Computed values

1T-tin diselenide, biaxial ε_∥ = -1%, (0001) plane by MACE-MPA-0+D3(BJ) (machine-learned potential) (remark: without LO-TO splitting) => maximum zone-center phonon frequency (no LO-TO splitting) 217 cm⁻¹
rutile magnesium fluoride (space group P42/mnm, no. 136), biaxially strained by +2% in the (001) plane, cell otherwise fixed by GGA-PBE (remark: without LO-TO splitting) => maximum zone-center phonon frequency (no LO-TO splitting) 463 cm⁻¹ [experimental value: unstrained MgF2 (P42/mnm): highest zone-centre phonon 515 cm⁻¹ (polarized Raman scattering at room temperature)]
wurtzite copper(I) iodide, ε = +3% along [0001], all other strain components zero by GGA-PBE (remark: without LO-TO splitting) => maximum zone-center phonon frequency (no LO-TO splitting) 120 cm⁻¹ [experimental value: unstrained CuI (zinc blende (gamma), F-43m): highest zone-centre phonon 133.3 cm⁻¹ (single crystal, 10 K, first-order Raman scattering)]
Sn3HfO8 (space group Cmmm, no. 65), biaxial ε_∥ = -0.5%, (001) plane by GGA-PBE (remark: without LO-TO splitting) => maximum zone-center phonon frequency (no LO-TO splitting) 738 cm⁻¹